Formula; Space group; System; measured; Theory; Remark; Result
Pd2CuAl; #47; -; -; HSE; -; average volume per atom 13.7 A^3/atom
Sc8C3Se4O; #166; -; -; mBEEF; -; electronic density of states near the Fermi level (within about 0.4 eV) 0.287 states/eV per atom
MgCu5(110) slab; #12; d_slab = 10.0 Å; -; r²SCAN; -; electronic density of states near the Fermi level (within about 0.2 eV) 0.334 states/eV per atom
PdNiAuIn2; #156; -; -; MACE-MPA-0 (machine-learned potential); -; enthalpy of formation -0.29 eV/atom
HfTi5Nb2N8; #139; -; -; optB86b-vdW; -; electronic density of states near the Fermi level (within about 0.4 eV) 0.461 states/eV per atom
In2Se(10-11) slab; #164; d_slab = 8.9 Å; -; r2SCAN+rVV10; doubtful: it includes the strain energy of another functional's geometry; surface energy 0.46 J m⁻²
Sc3P2; Pnma; -; -; HSE; -; electronic density of states near the Fermi level (within about 0.4 eV) 0.464 states/eV per atom
ZnCdAc4O8; Cmmm; -; -; r²SCAN; -; enthalpy of formation -2.92 eV/atom
ZrNi4Ga; #216; V_Ni (q = 0), 24-atom supercell, elemental reference states; -; DFT-LDA; doubtful: it includes the strain energy of another functional's geometry; formation energy 1.82 eV
Cd6STe5; C222; As substituting for Te (site 1 of 3), 1 in 20; -; DFT-LDA; doubtful: it includes the strain energy of another functional's geometry; energy of substitution 1.20 eV
δ-SrSiO3; -; Se_O (site 7 of 9), substitution level 1/18; -; r²SCAN; -; "lattice constant a 7.304 Å; b 7.257 Å; unit-cell edge length c 10.02 Å; ⟨dNN⟩ at the dopant site 2.150 Å; atomic volume change ΔΩ/Ω0 8.565 %"
Ga5AlP4As2(010) slab; #8; d_slab = 11.7 Å; -; PET-OMat-S (machine-learned potential); -; surface energy 0.63 J m⁻²
Cs3Ag3AsP; R3m; -; -; r2SCAN+D3(BJ); doubtful: it includes the strain energy of another functional's geometry; enthalpy of formation -0.40 eV/atom
Ba4PtP; C2/c; -; -; PET-OMAD-S (machine-learned potential); -; average volume per atom 43.9 A^3/atom
LaTa2N4; #63; -; -; HSE; -; electronic density of states near the Fermi level (within about 0.4 eV) 0.139 states/eV per atom
SrAl; R-3m; -; -; HSE; -; "electronic density of states near the Fermi level (within about 0.2 eV) 0.409 states/eV per atom; ⟨vF⟩ 3.812 10⁵ m/s"
Cd3ZnS3Te; #156; -; -; Stillinger-Weber (force field); -; "polycrystalline shear modulus in the Voigt-Reuss-Hill approximation 33.13 GPa; isotropic Young's modulus in the Voigt–Reuss–Hill (VRH) scheme 85.80 GPa; elastic constant C11 121.4 GPa; elastic constant C12 49.56 GPa; elastic constant C13 43.12 GPa; elastic constant C33 113.8 GPa"
SrZn3(11-20) slab; #166; d_slab = 4.3 Å; -; HSE; doubtful: it includes the strain energy of another functional's geometry; surface energy 0.76 J m⁻²
Sc4RhInGa2; R-3m; -; -; GGA-PBEsol; -; B0 94 GPa
Hf2TaMoSi2(110) slab; #26; d_slab = 9.7 Å; -; r²SCAN; -; surface energy 2.98 J m⁻²
Zr2GaC; R3m; (11-20) surface, 9.9 Å film; -; vdW-DF3-opt1; -; electronic density of states near the Fermi level (within about 0.2 eV) 0.614 states/eV per atom
Ru2IrCo(11-20) slab; #187; d_slab = 5.3 Å; -; HSEsol; -; calculated band-gap energy 0.00 eV
SrPdSb(11-20) slab; #194; d_slab = 11.2 Å; -; BEEF-vdW; -; WF 4.17 eV
Ruddlesden-Popper Ba2SnO4; #139; Rb_Ba, substitution level 1/10; -; MACE-MPA-0 (machine-learned potential); -; energy of substitution 3.28 eV
La4Y2PSb5; #2; -; -; PET-OMat-S (machine-learned potential); -; B0 55 GPa
TaS2; #63; -; -; r2SCAN+D3(BJ); -; electronic density of states near the Fermi level (within about 0.4 eV) 0.611 states/eV per atom
La3Ni4Ga2; #12; -; -; GGA-PBEsol; -; enthalpy of formation -0.50 eV/atom
Cd3ZnO4; #31; Ga_Cd (site 1 of 2), substitution level 1/12; undoped Cd3ZnO4 (alloy, Fm-3m): optical gap 2.8 eV; HSE; -; "calculated max. energy gap near EF 1.158 eV; calculated ε(lowest unoccupied) − ε(highest occupied) 0.000 eV"
Cu7IrAl8O16; C2/m; close pair; -; HSE; -; "calculated max. energy gap near EF 1.272 eV; calculated ε(lowest unoccupied) − ε(highest occupied) 0.681 eV; total spin magnetic moment of the cell 2 μ_B; largest single-site spin moment (m_max) 0.709 μ_B"
Zn8SSe7; P3m1; neutral Se vacancy (site 5 of 7), 48-atom cell, from the pure elements; -; PET-OMat-S (machine-learned potential); -; formation energy 3.56 eV
FeCoPt(11-20) slab; #187; d_slab = 6.1 Å; -; GGA-PBEsol; -; surface energy 2.22 J m⁻²
ZrTiCo2Ge2; #31; -; -; PET-OMat-S (machine-learned potential); -; "polycrystalline shear modulus in the Voigt-Reuss-Hill approximation 76.45 GPa; isotropic Young's modulus in the Voigt–Reuss–Hill (VRH) scheme 196.7 GPa; highest zone-center phonon frequency of the computed cell 295.5 cm⁻¹; enthalpy of mixing ΔH_mix from the Pnma end members ZrCoGe and TiCoGe 13.62 meV atom⁻¹; Poisson's ratio (Voigt–Reuss–Hill average) 0.286; longitudinal wave velocity of the polycrystalline aggregate 5.824 km s⁻¹"